First-principles data

compound; symmetry; case; functional; theoretical bandgap [eV]; expt.
TaSi; I4₁md; with the lattice vectors of TaAs; HSE06; 0.0; -
Al₂ZnTi₃; P4/mmm; -; HSE12s; 0.0; -
CdAs₂; I4₁22; -; GLLB-SC; 0.5; band gap 1.0 eV (298 K)
C15b SnCu₄Mg; -; +2% biaxial strain parallel to (001), zero out-of-plane strain; r²SCAN+rVV10; 0.0; -
Zn₆SSe₅; P3m1; -; HSE06; 2.5; -
Ga₃GdO₆; R3; uniaxial strain ∥ [0001]: +2.4%; r2SCAN; 3.3; -
MoBiN₃; Cmcm; with the lattice vectors of YMoN₃; DD-r²SCANH; 0.9; -
FePTe; P2₁/c; with the lattice vectors of FeAsTe; PBEsol+DMFT; 0.4; -
CaO; P6₃mc; -; DD-RSH-CAM; 6.3; CaO (Fm-3m): band gap 6.9 eV (direct, optical)
MgRb₂CsBr₅; Immm; (100) biaxial strain, ε = -1.5%; DD-r²SCANH+SOC; 6.8; -
Sr2SnO2SeS; Cm; -; PBEsol; 2.0; -
PdCs₂F₆; P3̄m1; -; HSE06; 4.7; -
Mg₇S₂Se₃Te₂; R3m; (0001) biaxial strain, ε = +2%; vdW-DF3-opt2; 1.4; -
MoSi2-type Ti2Pd; I4/mmm; -0.75% uniaxial strain along [100]; r2SCAN; 0.0; -
Rh₅Mg; R32; (0001) biaxial strain, ε = -2.4%; HSE06; 0.0; -
La3Y3Zn3AlGa2; Imm2; -; HSE06; 0.0; -
Mo₂Ru₂Nb₃; R3̄m; -; PBEsol; 0.0; -
CaTe; Pm3̄m; P = 1.5 GPa; HISS; 0.6; CaTe (Fm-3m) at ambient pressure: optical gap 4.1 eV
WTa₂HfC₄; Pmm2; -; HSE06; 0.0; -
ZnHg₄S₄Se; R3m; with the lattice vectors of Cd₄ZnS₄Se; HSE06; 0.7; -
CdTe; -; uniaxial strain ∥ [001]: +3%; TASK; 1.8; unstrained CdTe (sphalerite, F-43m): band gap 1.5 eV (at Γ)
PdK₂Se₂; Cmc2₁; -; r2SCAN; 1.2; -
NiYSi; P6̄m2; -; AM05; 0.0; -
Nb₂WTaS₈; P3m1; -; HSE06+D3(BJ); 0.0; -
SrZnOTe; P63mc; -1.5% biaxial strain in the (10-10) plane; HSE06; 2.9; -
Zr4HfRu; P4/mmm; -; HSE06; 0.0; -
Mg3BN3; P63/mmc; -1.5% biaxial strain in the (0001) plane; HSE06; 2.8; -
CuLi₂P; F4̄3m; with the lattice vectors of Li₂CuAs; BLYP; 0.4; -
NiFe₄Cr; F4̄3m; -; HSEsol; 0.0; -
Zr₂HfGeC₄; P3m1; -; HSE06; 1.4; -
Rb3KBr4F4; Amm2; -; HSE06; 3.6; -
Al₂CS; P4̄m2; -; HSE06; 1.2; -